Calculated properties

* wurtzite cadmium sulfide [P6₃mc]: HSEsol theoretical band gap 2.13 eV; vs experiment: band gap = 2.42 eV (bulk)
* wurtzite MgSe [P63mc], at 1.5 GPa: DFT (PBE) theoretical band gap 2.70 eV; vs experiment: MgSe (zinc blende, F-43m) at ambient pressure: band gap = 4.05 eV (300 K)
* calcium metaantimonate [P-31m], cell parameters taken from PbSb₂O₆: PBE0@PBE theoretical band gap 5.09 eV; vs experiment: unstrained CaSb2O6 (P-31m): band gap = 5.0 eV (powder, optical)
* Ru2CuAl [I-4m2], on the lattice of Ag2CuAl: r2SCAN meta-GGA theoretical band gap 0.00 eV
* tetragonal strontium carbide, uniaxial [110] strain of +2%: PBE0@PBE theoretical band gap 3.72 eV
* defect chalcopyrite CdGa2S4 [I-4], at 1.5 GPa: HSE03 theoretical band gap 3.25 eV; vs experiment: CdGa2S4 (I-4) at ambient pressure: band gap = 3.44 eV (single crystal, photoelectric measurements)
* cesium silver antimony chloride double perovskite [Fm-3m], 6 GPa: HSE06@PBE theoretical band gap 1.90 eV
* defect chalcopyrite HgAl₂Se₄: HSE06@PBE theoretical band gap 2.40 eV
* CsCl-type rubidium iodide: HSE06@PBE theoretical band gap 4.32 eV; vs experiment: RbI (rocksalt, Fm-3m): band gap = 6.1 eV
* Mg₂SSe [P3m1]: RPBE theoretical band gap 2.84 eV
* YAlN₂ [P3m1], under biaxial strain of +1% in the (0001) plane: DFT (PBEsol) theoretical band gap 1.78 eV
* wurtzite beryllium oxide [P6₃mc], 3 GPa: WC theoretical band gap 7.59 eV; vs experiment: BeO (wurtzite, P63mc) at ambient pressure: band gap = 10.5 eV (approximate value)
* Li2O [Fm-3m], +1% biaxial strain in the (001) plane: HSE06 hybrid DFT theoretical band gap 6.58 eV; vs experiment: unstrained Li2O (Fm-3m): band gap = 8.0 eV (single crystal)
* TiMo₂Al [P4/mmm]: AM05 theoretical band gap 0.00 eV
* 2H-silicon, under biaxial strain of +1% in the (0001) plane: PW91 theoretical band gap 0.51 eV; vs experiment: unstrained Si (4-layer polytype, P63/mmc): band gap = 1.2 eV (optical transmission)
* Ga₂AlP₃ [I-4m2]: HSE06@PBE theoretical band gap 2.27 eV
* TiMoSiC [P6₃mc]: DFT (PBEsol) theoretical band gap 0.00 eV
* Ag₂AlInTe₄ [I-4]: DFT-LDA theoretical band gap 0.54 eV
* RbLi₃I₄ [Pm-3m]: HSE06@PBE theoretical band gap 4.29 eV
* zinc-blende ZnSe [F-43m], +2.25% biaxial strain in the (001) plane: PBE0@PBE theoretical band gap 2.92 eV; vs experiment: unstrained ZnSe (zincblende, F-43m): band gap = 2.67 eV
* B2 MgAg [Pm-3m], under biaxial strain of +3% in the (001) plane: PBE+D3(BJ) theoretical band gap 0.00 eV; vs experiment: unstrained MgAg (Pm-3m): band gap = 0 eV (metallic, no gap)
* KLiSe [P4/nmm]: GW (G₀W₀@PBE) theoretical band gap 4.26 eV
* TiTaAl₂ [P4/mmm]: PBEsol+SOC theoretical band gap 0.00 eV
* Ta2AsP [Pc]: DFT (PBE) theoretical band gap 0.00 eV
* BeZnS₂ [P3m1]: DFT (PBE) theoretical band gap 3.09 eV
* antifluorite lithium telluride, uniaxial [111] strain of -1.2%: HSE06 hybrid DFT theoretical band gap 3.69 eV
* Al3Sb2As [I-4m2]: MS2 theoretical band gap 1.37 eV
* cubic aluminum nitride [F-43m]: DFT (PBE) theoretical band gap 3.31 eV; vs experiment: band gap = 5.34 eV (zincblende)
* Al₂AsSb [P-4m2], under biaxial strain of +0.75% in the (001) plane: DFT (PBEsol) theoretical band gap 0.64 eV
* MgAg₂In [Fm-3m]: DFT (PBEsol) theoretical band gap 0.00 eV
* zinc-blende BeSe [F-43m]: GW (G₀W₀@PBEsol) theoretical band gap 3.67 eV; vs experiment: band gap = 4.0 eV
* gamma-titanium aluminide [P4/mmm], 5 GPa: vdW-DF-cx theoretical band gap 0.00 eV; vs experiment: TiAl (phase not stated) at ambient pressure: band gap = 0 eV (metallic, no gap)